Computed values

With GGA-PBEsol, we obtain for TiGeCSi (P3m1) a near-Fermi-level density of states (DOS, window half-width ≈ 0.2 eV) of 0.139 states/eV per atom.

With SevenNet-0 (machine-learned potential), we obtain for MgSr3Si8 (R32) (remark: doubtful: it relaxed to a cell whose proportions differ from the given one's by over 8%) a stiffness matrix element C44 of 6.53 GPa, a Poisson's ratio (Hill) of 0.448, a longitudinal wave speed cL in a polycrystal of 4.551 km/s, a speed of sound (shear waves, polycrystal) of 1.400 km/s and a Debye characteristic temperature from elastic data of 168.2 K.

Calculations on wurtzite zinc oxide (P6_3mc) with Tersoff (force field) yield a V/N of 11.8 A^3/atom. When ZnO (P63mc) is measured, the volume is 11.90 Å³/atom (293 K, diffraction).

With LDA, we obtain for scrutinyite (lead dioxide) (remark: doubtful: it relaxed to a cell whose proportions differ from the given one's by over 8%) a V/N of 13.0 A^3/atom. Experimentally, it has a volume of 13.49 Å³/atom (diffraction).

With SevenNet-0 (machine-learned potential), we obtain for B2 AuTi (Pm-3m) a formation energy per atom of -0.39 eV per atom.

With r²SCAN, we obtain for YLuTa2O8 (C2) (+1.2% biaxial strain in the (001) plane) a harmonic average of the effective mass of holes over crystal directions of 1.854 m_e, an energy difference ΔE with respect to the unstrained lattice of 2.332 meV per atom and an average in-plane normal stress (+ tensile, − compressive) of 2.875 GPa.

Calculations on AgHf (P4/nmm) with r2SCAN+SOC yield a near-Fermi-level density of states (DOS, window half-width ≈ 0.2 eV) of 0.523 states/eV per atom and a mean Fermi speed of 4.728 10⁵ m/s.

With CHGNet 0.3.0 (machine-learned potential), we obtain for CrO (P42/mmc) (+1.6% biaxial strain in the (001) plane, other dimensions held) an energy difference ΔE with respect to the unstrained lattice of 2.498 meV per atom and an average in-plane normal stress (+ tensile, − compressive) of 1.911 GPa.

Calculations on Ga6P4SbAs (Pm) with GGA-PBEsol yield an a of 6.841 Å, a b-axis length of 3.948 Å, a c-axis length of 9.667 Å, a density of 4.699 g cm⁻³, a mean nearest-neighbor separation of 2.380 Å and a β (conventional cell) of 90.04 °.

With GGA-PBE, we obtain for Fe3Nb3Si5Ge (Immm) a formation energy per atom of -0.54 eV per atom.

Calculations on a 2D sheet of MoTaSeTe3 (εyy = +2%, other strain components zero, y in-plane and ⊥ shortest lattice vector) with rev-vdW-DF2 yield a near-Fermi-level density of states (DOS, window half-width ≈ 0.2 eV) of 0.750 states/eV per atom, an energy difference ΔE with respect to the unstrained lattice of 3.422 meV per atom and an in-plane uniaxial stress (+ tensile, − compressive) of 1.507 N/m.

With GGA-PBEsol, we obtain for Pb2MgSe2Te (Imm2) (biaxially strained by -0.75% in the (010) plane) a V/N of 27.3 A^3/atom.